Compound	Symmetry	experiment	Theory	Result
Li2SiZn	P63/mmc	Li2SiZn (P-3m1): volume 16.06 Å³/atom (diffraction)	DFT (r2SCAN)	volume per atom 16 Å3/atom
NbPRh	Pnma	-	r²SCAN+rVV10	magnetic moment per atom 0.0 Bohr magnetons per atom